First-principles data

The (111) surface of CdO (Pm-3n) (5.4 Å film) was studied in HSE06, where its calculated E_gap equals 2.41 eV. Experimentally, bulk CdO (Fm-3m) has an optical gap of 2.5 eV (direct). ZrNb2Co4Ge4 (Immm) was studied in HISS, where its calculated E_gap equals 0.00 eV. rhombohedral intermetallic SrMg₂Zn₂In₂ (R-3m) was studied in HSE06, where its calculated E_gap equals 0.00 eV. Within HISS, a film with its surfaces parallel to the (11-20) planes of Gd₂O₃ (gadolinium oxide) (approx. thickness 7 Å, Sc instead of the outermost Gd) is found to have a calculated E_gap of 4.81 eV. Within PBEsol, the (001) surface of YScInN3 (P4/nmm) (13.9 Å film) is found to have a calculated E_gap of 0.17 eV. Within LDA, ScAlAs2S8 (P-4) is found to have a calculated E_gap of 1.00 eV. A (10-10)-oriented surface of hexagonal intermetallic LaAg₃In₂ (P6₃/mmc) (thickness t = 4.1 Å) was studied in HSE06, where its calculated E_gap equals 0.00 eV. A (111)-oriented surface of cubic Cs₂PoI₆ (Fm-3m) (thickness t = 6.8 Å) was studied in HSEsol, where its calculated E_gap equals 2.80 eV. Within HISS, arsenopyrite-type FeAsSe is found to have a calculated E_gap of 1.18 eV. In experiments on it, the band gap is 0.6 eV (arsenopyrite type, ceramic, thermal gap, from data at 600-900 K, resistivity versus temperature). A (110)-oriented surface of tetragonal intermetallic Hf₂FeCu (P4/mmm) (thickness t = 4.4 Å) was studied in HSE06, where its calculated E_gap equals 0.00 eV. A (010)-oriented surface of orthorhombic Ga₅Ge (gallium germanide) (Cmmm) (thickness t = 6.0 Å) was studied in HISS, where its calculated E_gap equals 0.00 eV. Within HSE06, Y5PtTe4 (I4/mmm) is found to have a calculated E_gap of 0.00 eV. Within SOGGA, a (100)-oriented surface of tetragonal CaRuRhC₂ (calcium ruthenium rhodium carbide) (I-4m2) (thickness t = 3.7 Å) is found to have a calculated E_gap of 0.00 eV. The (100) surface of Ruddlesden-Popper Sr2TiO4 (I4/mmm) (7.7 Å film) was studied in r2SCAN+SOC, where its calculated E_gap equals 2.72 eV. As measured, bulk Sr2TiO4 (I4/mmm) has a band gap of 3.25 eV (powder, photoelectrochemical photocurrent spectrum). Within PBEsol, the (001) surface of WIr8 (I4/mmm) (3.8 Å film) is found to have a calculated E_gap of 0.00 eV. Within PBEsol, a (001)-oriented surface of orthorhombic MoFe₂B₄ (molybdenum iron boride) (Immm) (thickness t = 18.8 Å) is found to have a calculated E_gap of 0.00 eV.